* MnO20Ru4Sr10 (I4/mmm): HSE06 theoretical VBM–CBM gap 0.00 eV
* GaLa3Se6(221) (Cmc2_1): r²SCAN+rVV10 specific surface energy 0.61 J/m²
* CCo3Sc (Pm-3m): r2SCAN maximum on-site magnetic moment 1.24 μB, μ0M 0.66 T, absolute DOS spin polarization at EF 28 %, energy of the lowest non-ferromagnetic order relative to the ferromagnetic state 20 meV per magnetic atom
* Ag2GaTe3(010) (Cc): r²SCAN+rVV10 (remark: perhaps lowered by a distortion) specific surface energy 0.38 J/m²
* Cu2MgSe4Si (I-42m): phonons at Γ and the response to a field (r²SCAN) relative permittivity εr (static, AMSET input) 9.3, effective polar phonon energy 36 meV
* Ir7Sc4Si6 (Im-3m): r2SCAN net transport spin polarization along the majority-spin direction 0.00 %, smallest principal plasma frequency 2.65 eV, intraband plasma frequency maximised over crystal directions 2.65 eV, electron mean free path–resistivity product λρ_0 24.6 10⁻¹⁶ Ω m², best-axis ρλ product 24.6 10⁻¹⁶ Ω m², resistivity × electron MFP, worst axis 24.6 10⁻¹⁶ Ω m²
* F4Mn3O2 (P4_2/mnm): r2SCAN compression modulus 105 GPa
* In3PSeTe2 (Pmn2_1): r²SCAN+rVV10 net spin moment 0.00 μB per atom
* SiSe (Cmc21): a photodiode's simulation (drift-diffusion, with HSE06's gap and carriers and r²SCAN+rVV10's spectrum) photodetector bandwidth 12.60 GHz, product of 3 dB bandwidth and QE 11.79 GHz, saturation photocurrent per unit area 3231.9 A/cm², QE (λ = 940 nm) 94 %
* AsSe2 (C2): Boltzmann equation in r²SCAN+rVV10 coherence fraction κC/(κP + κC) at 300 K from r2SCAN BTE calculations 10.93 %, ratio of κL in the most conductive direction to that in the least conductive at 300 K (Boltzmann transport, r²SCAN) 5.16, lowest directional κL at 300 K (r2SCAN, phonon BTE) 0.28 W m⁻¹ K⁻¹, average relative linewidth ⟨Γ/ω⟩ at 300 K from the r2SCAN phonon Boltzmann equation 2.29 %, mean phonon thermal conductivity κph at 300 K calculated using r2SCAN with van der Waals corrections 1 W m⁻¹ K⁻¹
* Ba2S4Ta (I4/mmm): r²SCAN+rVV10 calculated density 5.39 g/cm3, formation energy with respect to competing phases 29 meV atom⁻¹, cohesive energy of the solid 5.53 eV per atom, total DOS at the Fermi energy 0.28 per eV per atom
* BO6V3(101) (Pnma): r2SCAN specific surface energy 1.56 J/m²
* BaAu3Bi3 (Pmmn): PBEsol net spin moment 0.00 μB per atom
* FeGa2Se4 (P-3m1): Boltzmann equation in r²SCAN+rVV10 coherence fraction κC/(κP + κC) at 300 K from r2SCAN BTE calculations 2.78 %, mean relative phonon linewidth at 300 K (dispersion-corrected r2SCAN) 2.3 %
* Mn3Ru(110) (Fm-3m): r2SCAN electron work function 4.54 eV
* BCuSSe (Cc): the RPA on the rivals' mixture (on r²SCAN's orbitals) energy relative to the competing phase assemblage in the random-phase approximation -11 meV atom⁻¹
* BiIn3S6 (Pnma): r²SCAN+rVV10 heat of formation -0.63 eV per atom
* Cu2InGaTe4 (I-4): r2SCAN heat of formation -0.35 eV per atom
* Na3VOS3 (Pnma): r²SCAN+rVV10 rigidity modulus 14 GPa, elastic modulus 37 GPa
* Sn2Zr (Fddd): r2SCAN second-highest principal plasma energy divided by the highest 0.97, planar-surface αs 43 %, plasmonic FOM (−Re ε/Im ε) at 1550 nm 0.24, reflectance (1550 nm) 68 %, difference in reflectivity between polarization directions at a wavelength of 1550 nm 9 points
* Ce2Ni3Si4Zn (P-4m2): r2SCAN cell volume per atom 15.8 Å³ per atom
* MoNi8 (I4/mmm): r2SCAN rigidity modulus 98 GPa, elastic modulus 258 GPa
* CIn2S (I-42d): HISS band gap calculated with HISS 1.92 eV, theoretical HISS minimum direct gap minus fundamental gap 0.00 eV
* Mo3Nb(112) (Immm): r2SCAN specific surface energy 2.91 J/m²
* As3LaZn3 (Pnma): HSE06 lattice thermal conductivity along the most conductive direction at 300 K from the Boltzmann transport equation with HSE06 2.60 W m⁻¹ K⁻¹
* AsKO3 (P-1): r²SCAN with the gap of HSE06, with independent particles imaginary refractive index k of the film at 365 nm 0.00, refractive index n of the film at 365 nm 1.65
* S2Sn (P4_2/nmc): a thermal average over PBEsol's bands (fitted to HSE06's) valence-band conductivity effective mass based on HSE06 bands 1.513 mₑ
* Cr23C6-type Al3B6Co20: r2SCAN rigidity modulus 109 GPa, elastic modulus 280 GPa
* MnP-type IrSi: PBEsol heat of formation -0.73 eV per atom; vs measured: formation enthalpy = -129 kJ/mol, or -0.667 eV per atom
* Ni3CuBe2 (P4/mmm), (102) surface, no spin: r²SCAN+rVV10 electron work function 4.85 eV
* Cu2MgS3SeSi(010) (Cm): r²SCAN+rVV10 specific surface energy 0.85 J/m²
* ordered Cu3Ta0.5Nb0.5S4 (P-4m2): r2SCAN a-axis lattice thermal conductivity at 300 K (r2SCAN, phonon BTE) 4.03 W m⁻¹ K⁻¹, κL along b at 300 K (r2SCAN, phonon BTE) 4.03 W m⁻¹ K⁻¹, c-axis phonon thermal conductivity κph at T = 300 K (Boltzmann transport equation, r²SCAN meta-GGA) 4.15 W m⁻¹ K⁻¹, thermal-conductivity-weighted median phonon mean free path at 300 K from r2SCAN BTE calculations 51.8 nm, mean κ_lat at 300 K with no phonon–isotope scattering (r2SCAN phonon BTE) 4.10 W m⁻¹ K⁻¹, Γ_4ph/Γ_total of heat-carrying phonons at 300 K (r2SCAN, BTE) 9.0 %